Calculated properties

## spinel cadmium aluminate
DFT (PBE) results
heat of formation: -2.44 eV/atom
experiment: formation enthalpy -1917 kJ/mol (298 K, Kubaschewski's thermochemical tables)

## GaLa3Br3 in Pm-3m, cubic, S substituting for Br, 1 in every 12 substituted
DFT (PBE) results
ΔE_sub: -0.80 eV